| crystal | symmetry | lab value | functional | result |
|---|---|---|---|---|
| Y2C | P-3m1 | Y2C (R-3m): volume = 22.71 Å³/atom (diffraction) | AM05 | average volume per atom 22.5 Å3/atom |
| Sc2Te | I4/mmm | - | HISS | incompressibility 79 GPa |